Task: estimate the r²SCAN result for MgSc2MoO6 (R3, no. 146).
Answer: highest spin moment of any atom 1.227 μB

Task: estimate the HSE06 result for N substituting for O (6-fold site) in Ca4O3F2 (C2/m) (1 in 9) (remark: doubtful: two programs disagree under PBEsol).
Answer: highest spin moment of any atom 0.813 μB

Q: What does BEEF-vdW give for Ba12Ni4SiO15 (C2, no. 5)?
A: The highest spin moment of any atom is 1.288 μB.

Q: What does SCAN+rVV10 give for triclinic CuWO4 (remark: not the ground state)?
A: The highest spin moment of any atom is 0.711 μB.
Experiment gives it an ordered moment of 0.67 μB (for Cu).

Task: estimate the B1WC result for a neutral vacancy on the tin sublattice (8-fold site) in CsRb3Cd2Sn2 (Pm, no. 6) (32-atom cell).
Answer: highest spin moment of any atom 0.000 μB

Q: What does HISS give for the (100) surface of Cs2NiCl5 (I4mm) (7.2 Å film)?
A: The highest spin moment of any atom is 1.079 μB.

Task: estimate the HISS result for ZrTi2VS8 (P-1, no. 2).
Answer: highest spin moment of any atom 1.207 μB

Q: What does r²SCAN give for Ti2IrCo2NiAl2 (P-4m2, no. 115)?
A: The highest spin moment of any atom is 1.403 μB.

Task: estimate the mTASK result for GdNbO4 (P2/c, no. 13).
Answer: highest spin moment of any atom 6.772 μB

Task: estimate the rVV10 result for a two-dimensional (2D) nanosheet of V2MnBr6 (C2/m, no. 12) (2 layers) (remark: not the ground state).
Answer: highest spin moment of any atom 4.538 μB

Task: estimate the r²SCAN result for a slab cut parallel to the (010) plane of Fe2P2O7 (about 12 Å thick, with Cr for the outermost Fe).
Answer: highest spin moment of any atom 3.494 μB

Task: estimate the PBEsol+SOC result for NdSF (P4/nmm, no. 129).
Answer: highest spin moment of any atom 2.835 μB and magnitude of the largest atomic orbital magnetic moment 1.843 μB

Task: estimate the r²SCAN result for LaRuSbO6 (P312, no. 149).
Answer: highest spin moment of any atom 1.307 μB

Q: What does HSE06 give for a substitutional vanadium impurity at the tantalum site (site 1 of 2) in MnTa2S4Se2 (P3m1, no. 156) (1 in 8) (remark: not the ground state)?
A: The highest spin moment of any atom is 3.740 μB.

Q: What does PBEsol give for a substitutional carbon impurity at the nitrogen site (site 2 of 3) in Ca3N2 (C2/m, no. 12) (1 in 12) (remark: doubtful: two programs disagree under PBEsol)?
A: The highest spin moment of any atom is 0.600 μB.

Task: estimate the r²SCAN result for P substituting for Se in MnFe3Se4 (P-42m) (1 in 16).
Answer: highest spin moment of any atom 3.185 μB

Q: What does HISS give for MgV2O4 (Imma, no. 74)?
A: The highest spin moment of any atom is 1.712 μB.
As measured, MgV2O4 (tetragonally distorted spinel, I-4m2) has an ordered moment of 0.47 μB (for V, neutron diffraction).

Q: What does PBEsol give for MnPbTeO6 (P312) (remark: not the ground state)?
A: The highest spin moment of any atom is 2.471 μB.

Q: What does r²SCAN give for a two-dimensional (2D) nanosheet of Mg2VBr6 (C2/m, no. 12) (1 layer)?
A: The highest spin moment of any atom is 2.666 μB.

Q: What does LDA give for Na2ScCrO4 (P2/m, no. 10)?
A: The highest spin moment of any atom is 2.769 μB.

Q: What does LDA give for a substitutional calcium impurity at the ruthenium site in TiSi2-type RuAl2 (1 in 8)?
A: The highest spin moment of any atom is 0.000 μB.

Task: estimate the r²SCAN result for neutral hydrogen at an interstitial site in CsK2ScP2O8 (P-3m1, no. 164) (28-atom cell).
Answer: highest spin moment of any atom 0.387 μB

Task: estimate the EV93 result for TlCrOsO6 (P312).
Answer: highest spin moment of any atom 2.112 μB

Q: What does PBEsol give for Rb19BaCu4Sb8 (Cm, no. 8) (remark: doubtful: the moment doesn't fit the electron count, so bands are partly filled on this k-mesh)?
A: The highest spin moment of any atom is 0.068 μB.

Task: estimate the PBEsol+U result for Ca2MnSbO6 (C2/m, no. 12) (remark: not the ground state).
Answer: highest spin moment of any atom 3.825 μB

Task: estimate the r²SCAN result for a substitutional copper impurity at the cobalt site in FeCo2Pt5Ni2 (P4/mmm, no. 123) (25% Cu).
Answer: highest spin moment of any atom 3.296 μB

Q: What does vdW-DF2 give for GdCuOSe (P4/nmm, no. 129)?
A: The highest spin moment of any atom is 6.731 μB.

Task: estimate the r²SCAN result for neutral antisite bismuth on the cadmium sublattice (next to 6 S) in CdBiS2Cl (C2/m, no. 12) (30-atom cell).
Answer: highest spin moment of any atom 0.208 μB

Q: What does HSE06 give for BaRu2O8 (C2/m)?
A: The highest spin moment of any atom is 0.442 μB.

Task: estimate the PBEsol result for wolframite-type NiMoO4 (P2/c, no. 13) (remark: not the ground state).
Answer: highest spin moment of any atom 1.476 μB
In experiments on NiMoO4 (C2/m), the ordered moment is 1.45 μB (for Ni, 1.5 K, neutron powder diffraction).

Q: What does r²SCAN give for MnZnF4 (P2_1/c, no. 14) (remark: not the ground state)?
A: The highest spin moment of any atom is 4.626 μB.

Q: What does HSE06 give for a neutral O interstitial in W2MnB2 (P4/mbm) (30-atom cell) (remark: not the ground state; doubtful: the result may have an error that comes from the set-up or the analysis)?
A: The highest spin moment of any atom is 3.246 μB.